compound; symmetry; system; measured; functional; remark; calculated band gap [eV]
tetragonal Cd1 Se2 Zn1; P-4m2, #115; +2% biaxial strain parallel to (001), zero out-of-plane strain; unstrained Cd1 Se2 Zn1 (alloy, F-43m): band gap 2.1 eV (experimental value quoted from Adachi's 2009 compilation); r²SCAN0; -; 2.64
hexagonal Au1 I2 Rb1; P6_3/mmc, #194; -; -; optB86b-vdW; -; 2.91
HfTi2Ru3Fe3Ge3; Imm2; -; -; vdW-DF2; doubtful: the gap is so narrow that the bands may be crossed or inverted; 0.06
tetragonal Ge3 Pt1 Y1; I4mm, #107; -; -; MS2; -; 0.00
triclinic Br3 Cl1 O1 Tl1 V1; P1, #1; -; -; HSE06; -; 1.11
rhombohedral Co1 Ir1 Si4; R-3m, #166; -; -; HSE06; -; 0.00
tetragonal N2 Sr1 Zr1; P4/nmm, #129; constrained to the SrTiN2 lattice; -; HSEsol; -; 1.98
ScVO2Cl2; Pmm2; -; -; HSE12; -; 3.37
orthorhombic Cu1 Rh1 Zr4; Cmmm, #65; -; -; HSE06; -; 0.00
monoclinic Mg1 Pb2 Se4 Sn1; C2/m, #12; pressurized to 1 GPa; -; HSE06; -; 0.67
monoclinic Mg3 O4 V1; P2/c, #13; -3.6% biaxial strain parallel to (100), zero out-of-plane strain; -; evGW0@r²SCAN; -; 3.92
monoclinic Ga2 Mg1 Se2 Te2; C2, #5; (100) biaxial strain, ε = +2%; -; PBEsol; -; 1.36